Within SevenNet-0 (machine-learned potential), TiAgAl<sub>2</sub> (space group P4/mmm, no. 123) (at 6 gigapascals) is found to have a volume per atom of 15.6 A^3/atom.
Within SevenNet-0 (machine-learned potential), HfTiGe<sub>2</sub>Si<sub>2</sub> (space group C2, no. 5) (+0.8% strain applied along the [001] axis) is found to have a volume per atom of 16.1 A^3/atom.
Within LDA, InAlPSb (space group Pmm2) is found to have a volume per atom of 26.3 A^3/atom.
Within SevenNet-l3i5 (machine-learned potential), LiCoF<sub>4</sub> (space group P2<sub>1</sub>/c, no. 14) (-1% strain applied along the [010] axis) is found to have a volume per atom of 11.3 A^3/atom. Experimentally, unstrained LiCoF4 (P21/c) has a volume of 10.61 Å³/atom (diffraction).
Within r²SCAN, Hg4SeTe3 (space group P-43m) is found to have a volume per atom of 34.1 A^3/atom.
Within PBE, AgAsSe<sub>2</sub> (space group R-3m, no. 166) (at 1.5 gigapascals) is found to have a volume per atom of 21.3 A^3/atom. In the lab, AgAsSe2 (R-3m) at ambient pressure shows a volume of 22.54 Å³/atom (diffraction).
CoNi (space group R-3m, no. 166) was studied in SevenNet-0 (machine-learned potential), where its volume per atom equals 10.8 A^3/atom.
Within PBE, WNb2SnS8 (space group C2/m) is found to have a volume per atom of 21.9 A^3/atom.
Within r²SCAN, HfTi<sub>3</sub>O<sub>8</sub> (space group Immm, no. 71) ((001) in-plane biaxial strain of +2.4%) is found to have a volume per atom of 11.4 A^3/atom.
Within rigid-ion Morse (force field), Mg2ZnO3 (space group I4/mmm) (+1.6% uniaxial strain along [100]) is found to have a volume per atom of 9.4 A^3/atom.
Within PBE, marcasite-type RuSb2 (space group Pnnm) (-0.75% biaxial strain in the (100) plane) is found to have a volume per atom of 22.2 A^3/atom. Experiment gives unstrained RuSb2 (Pnnm) a volume of 21.05 Å³/atom (diffraction).
Within Stillinger-Weber (force field), CdHgSeTe (space group R3m) (+2% biaxial strain in the (0001) plane) is found to have a volume per atom of 31.4 A^3/atom.
Within Tersoff (force field), GeSi5 (space group Cm) (+2.4% biaxial strain in the (001) plane) is found to have a volume per atom of 23.0 A^3/atom.
Sn3Si2C3 (space group Amm2) (at 9 GPa) was studied in PBE, where its volume per atom equals 16.5 A^3/atom.
Al2PAs (space group R3m) (+3% biaxial strain in the (0001) plane) was studied in PBEsol, where its volume per atom equals 22.6 A^3/atom.
Within MACE-MPA-0 (machine-learned potential), NaBiTi<sub>2</sub>O<sub>6</sub> (space group R3, no. 146) (at 4 gigapascals) is found to have a volume per atom of 11.7 A^3/atom.